DFT results

Q: What does PBEsol give for SnGeSi4N8 (space group #6) (-3% [001] uniaxial strain)?
A: The strain energy is 6.792 meV/atom and the uniaxial stress (tension positive) is -5.900 GPa.

Task: estimate the PBE result for FeNi2 (space group #69).
Answer: calculated band gap 0.00 eV

Task: estimate the revPBE+D3(BJ) result for AlCl3 (space group #12) ((001) biaxial strain, ε = -1%).
Answer: strain energy 1.438 meV/atom and half-trace of the in-plane stress tensor (compression negative) -1.099 GPa

Q: What does PBEsol give for high cristobalite (SiO2) ((111) biaxial strain, ε = -1%)?
A: The strain energy is 3.061 meV/atom and the half-trace of the in-plane stress tensor (compression negative) is -2.842 GPa.

Q: What does PBE+D3(BJ) give for SrSbSe2F (space group #129) ((001) biaxial strain, ε = +1.2%)?
A: The out-of-plane strain ε_⊥ for the (001) orientation is -1.077 %.

Q: What does PET-OMAD-S (machine-learned potential) give for In2Al2N3P (space group #25) (+3% [100] uniaxial strain)?
A: The V/N is 15.0 Å^3/atom.

Q: What does rVV10 give for TiTaC2 (space group #160) (remark: doubtful: it includes the strain energy of another functional's geometry)?
A: The formation energy is -0.22 eV/atom.

Task: estimate the PBE result for HfSi2O6 (space group #21) (at a pressure of 4 GPa).
Answer: electron effective mass 0.56 m0

Task: estimate the PBEsol result for MnCo6Pt (space group #123) ((100) biaxial strain, ε = +0.75%).
Answer: c 7.111 angstrom, density ρ 11.26 g/cm3, average nearest-neighbor distance 2.463 angstrom, minimum first-shell coordination distance d_min of Co 2.448 angstrom, d_max from Co to its first coordination shell 2.568 angstrom and out-of-plane strain ε_⊥ for the (100) orientation -0.637 %

Task: estimate the PBE result for GeTi2O6 (space group #5) (remark: doubtful).
Answer: hole effective mass (harmonic mean over directions) 2.623 m0

Task: estimate the PET-OMAD-S+D3(BJ) (machine-learned potential) result for a two-dimensional (2D) nanosheet of InTe (remark: without LO-TO splitting).
Answer: maximum zone-center phonon frequency (no LO-TO splitting) 209 1/cm

Task: estimate the PBEsol result for YInN2 (space group #166).
Answer: lowest optical phonon frequency at Γ (imaginary shown as negative) 108.5 1/cm, ε_∞ (isotropic average) 8.826 and n_∞ (orientational average) 2.971

Task: estimate the PBEsol result for a two-dimensional (2D) nanosheet of PbSeO3 (isotropic in-plane strain of -1.5%) (remark: doubtful).
Answer: electron effective mass 1.12 m0

Task: estimate the PET-OMat-S (machine-learned potential) result for PtNiGeSi (space group #4) (remark: without LO-TO splitting).
Answer: maximum zone-center phonon frequency (no LO-TO splitting) 356 1/cm

Q: What does PBEsol give for HfPtSiP (space group #129)?
A: The formation energy is -0.70 eV/atom.

Q: What does SCAN give for In2NP (space group #115) (in the unit cell of In2NAs)?
A: The calculated band gap is 0.00 eV.

Task: estimate the PBEsol result for IrAl6 (space group #139).
Answer: formation energy -0.26 eV/atom

Task: estimate the PBEsol result for BaSiO3 (space group #38).
Answer: B_0 96 GPa

Q: What does PET-OMat-S (machine-learned potential) give for Cu3In4 (space group #139) (+3% biaxial (100) strain at constant perpendicular cell length)?
A: The strain energy is 11.49 meV/atom and the half-trace of the in-plane stress tensor (compression negative) is 2.777 GPa.

Q: What does HSE06@PBE give for YNbO4 (space group Pmc21)?
A: The calculated band gap is 4.90 eV.
Experiment gives YNbO4 (C2/c) an optical gap of 4.4 eV (at an unstated temperature, from Tauc plots of transmittance, on a single crystal).

Q: What does PBEsol give for spinel MgIn2O4 (space group Fd-3m) (at 1.5 GPa)?
A: The V/N is 12.7 Å^3/atom.

Task: estimate the LDA result for L12-ordered Fe3Pt (remark: doubtful).
Answer: V/N 11.6 Å^3/atom
When it is measured, the volume is 12.97 Å³/atom (diffraction).

Q: What does PBE give for VTa2N3 (space group P-6m2) (remark: doubtful)?
A: The electronic DOS in a window of about ±0.2 eV centered on the Fermi energy is 0.075 states/eV per atom.

Q: What does TASK give for CdZnTe2 (space group #115)?
A: The calculated minimum direct energy gap is 1.997 eV.

Task: estimate the PBE result for Pb2ZrTiO6 (space group #99) (+0.5% [110] uniaxial strain).
Answer: calculated minimum direct energy gap 2.898 eV

Task: estimate the PBEsol result for LuAlO3 (space group #161) ((0001) biaxial strain, ε = -0.8%) (remark: without LO-TO splitting).
Answer: maximum zone-center phonon frequency (no LO-TO splitting) 757 1/cm

Q: What does LDA give for h-BN (space group #194) (at a pressure of 1.5 GPa)?
A: The electron effective mass is 0.44 m0.

Task: estimate the r2SCAN+D4 result for Cu2AlGaS4 (space group #82).
Answer: lowest optical phonon frequency at Γ (imaginary shown as negative) 83.15 1/cm, ε_∞ (isotropic average) 6.662 and n_∞ (orientational average) 2.581

Q: What does PBE give for TiSiTaC3 (space group #44)?
A: The electronic DOS in a window of about ±0.4 eV centered on the Fermi energy is 0.363 states/eV per atom.

Q: What does SCAN give for zinc-blende GaSb (space group F-43m)?
A: The V/N is 28.5 Å^3/atom.

Task: estimate the PBEsol result for NbW2Si6 (space group #69) (-2% [001] uniaxial strain).
Answer: d_max from W to its first coordination shell 2.655 angstrom and average strain perpendicular to the loading direction 0.285 %

Q: What does PET-OMat-S (machine-learned potential) give for CrMoN2 (space group #156)?
A: The elastic tensor component C11 is 245.7 GPa, the elastic tensor component C12 is 189.2 GPa, the elastic tensor component C13 is 184.8 GPa, the elastic tensor component C33 is 339.0 GPa and the elastic tensor component C44 is -70.21 GPa.